First-principles data

compound	symmetry	system	functional	calculated direct gap Eg,dir [eV]	measured
LuVO4(001) surface	P2/c, no. 13	film thickness 5.1 Å	HISS	5.334	bulk LuVO4 (I41/amd): band gap = 3.76 eV (optical absorption)
MgSn2Sb2(110) surface	Cmc2_1, no. 36	film thickness 9.1 Å	HSE03	0.339	-
GaAl4N5	I-4	(100) surface, 7.0 Å film	HSE	1.721	-
Cu2GeS3(110) surface	Cmc2_1, no. 36	film thickness 11.1 Å	GGA-PBEsol	0.723	bulk Cu2GeS3 (Cc): band gap = 1.65 eV (powder, 295 K, quantum-efficiency edge)